GaP [Pa-3] by GGA-PBEsol => volume 18.4 Å³ per atom; vs measured: GaP (F-43m): volume 20.24 Å³/atom (diffraction)
SnSi6C7 [R3m], -2.25% uniaxial strain along [0001] by GGA-PBEsol => mean transverse strain 0.280 %
Ge3N8Si3 [C2], -2.4% uniaxial strain along [001] by DFT-LDA => computed smallest direct gap 3.225 eV
Mo3Se8Ta [Imm2] by GFN1-xTB (tight binding) (remark: without LO-TO splitting) => highest zone-center phonon 289 cm⁻¹
Al2Zn [P-3m1], -1% biaxial strain in the (0001) plane by WC => computed band gap 0.00 eV
Mo4SSe7 [P3m1] by PBE+D3(BJ) => computed band gap 0.59 eV
LaSbSeZn [P4/nmm] by SevenNet-l3i5 (machine-learned potential) (remark: doubtful: it relaxed to a cell whose proportions differ from the given one's by over 8%; without LO-TO splitting) => highest zone-center phonon 162 cm⁻¹
Cu3In2AlO6 [C2/m], +1.5% uniaxial strain along [001] by PBEsol+D3 => energy relative to the unstrained cell 0.559 meV/atom, uniaxial stress, positive in tension 0.903 GPa
AuIn [P-3m1] by TPSS => density of states within about 0.2 eV of the Fermi level 0.399 states/eV per atom
HfO9Pb3Ti2 [P4/mmm] by GGA-PBEsol (remark: doubtful: it includes the strain energy of another functional's geometry) => formation energy -2.38 eV per atom
IrPtSi2 [P2_1/m], -1.2% biaxial strain in the (001) plane by GGA-PBE => density of states within about 0.2 eV of the Fermi level 0.133 states/eV per atom, energy relative to the unstrained cell 4.958 meV/atom, mean in-plane stress, positive in tension -4.478 GPa
Cu3Gd2P4 [Ibam] by PBE+U => volume 16.8 Å³ per atom
Li2NbO6Ta [R3], -1.2% biaxial strain in the (0001) plane by GGA-PBE => volume 10.6 Å³ per atom
W2S3Se, sheet, +2% biaxial strain in its plane by GFN1-xTB (tight binding) => hole mass (harmonic mean over directions) 1.026 m_e, energy relative to the unstrained cell 9.732 meV/atom, mean in-plane stress, positive in tension 2.500 N/m
TaSi3C4 [Pm], at 3 GPa by GGA-PBEsol (remark: doubtful) => longest distance from Ta to its first shell of neighbours 2.240 Å
YF3 [Pnma] by GGA-PBEsol => computed smallest direct gap 7.490 eV